First-principles data

With PET-OMat-S (machine-learned potential), we obtain for ordered Ba0.5Sr0.5W0.5Mo0.5O4 (space group I-4) a volume of 16.4 Å³/atom.

Calculations on Au2CdSiTe4 (space group I-42m) (at the lattice parameters of Au2ZnSiTe4) with PBE0 yield a calculated band gap of 1.12 eV.

With DFT-PBEsol, we obtain for Al4GaN2P3 (space group I-4m2) (-1.2% biaxial strain parallel to (001)) a lowest optical phonon at the zone centre (negative if imaginary) of 82.19 cm⁻¹.

Calculations on SiGe (space group Fmmm) (at 1 GPa) with GFN1-xTB (tight binding) (remark: without LO-TO splitting) yield a highest zone-center phonon of 455 cm-1. Measurements on Si0.5Ge0.5 (diamond-type random alloy, Fd-3m) find a highest zone-centre phonon of 490 cm⁻¹ (film, 300 K, Raman scattering).